Simulation summary

formula	space group	case	theory	remark	volume per atom [Å³ per atom]	expt.
GaAl2N3	#8	+3% axial strain in the [100] direction	PET-MAD-S 1.6 (machine-learned potential)	-	10.9	-
Hf2ZrNbO8	#25	(001) in-plane biaxial strain of +1.5%	SevenNet-l3i5 (machine-learned potential)	-	11.7	-
SI	#41	-	r2SCAN+D3(BJ)	-	33.1	-
FeI3O9	#173	-	MACE-MPA-0 (machine-learned potential)	not the ground state	16.6	-
Hf2N2S	#71	-	revPBE	-	17.0	-
CsErSe4	P4/nbm	+1.6% uniaxial strain along [001]	GGA-PBEsol	not the ground state	28.5	-
HfSnO4	#115	-	GGA-PBEsol	-	11.2	-
HgCl	#141	-	GGA-PBEsol	doubtful	24.9	HgCl (I4/mmm): volume 27.35 Å³/atom (diffraction)
GeSi3	#12	-	Tersoff (force field)	-	20.6	-
Ni4TiSiO8	F-43m	-0.8% uniaxial strain along [001]	SevenNet-l3i5 (machine-learned potential)	-	10.1	-
Nb2CrN3	#71	-	GGA-PBE	-	10.2	-
YGaN2	#123	pressurized to 3 GPa	rSCAN	-	12.2	-
BeSnCTe	#24	pressurized to 1.5 GPa	r²SCAN	-	19.1	-
SnSi3	P-3m1	-	RPBE	-	24.6	-
TiO2	#181	(0001) in-plane biaxial strain of -2%	GFN1-xTB (tight binding)	-	16.7	unstrained TiO2 (P42/mnm): volume 10.41 Å³/atom (diffraction)
MgZnO2	#8	Cm configuration, 44% heteroatomic pairs	MACE-MPA-0 (machine-learned potential)	-	12.3	-
Hf3N4	#220	-	GGA-PBEsol	-	15.1	-
α-quartz SiO2	#154	(0001) in-plane biaxial strain of +1.6%	Vashishta (force field)	-	12.9	unstrained SiO2 (P3121): volume 12.62 Å³/atom (diffraction)
AgAu2	Immm	-3% biaxial strain in the (001) plane	PET-OMat-S (machine-learned potential)	-	17.6	-
TiVO4	#7	(001) in-plane biaxial strain of +1.5%	GGA-PBE	-	10.7	-
TiMoS4	#187	-	GFN1-xTB (tight binding)	doubtful: it relaxed to a cell whose proportions differ from the given one's by over 8%	17.6	-
Ga3PAsSb	#44	-	BLYP	-	26.3	-
MgZnTe2	P-4m2	+1.6% biaxial strain in the (110) plane	PET-OMAD-S (machine-learned potential)	-	30.9	-
SnWO5	C2	-	r²SCAN	-	11.9	-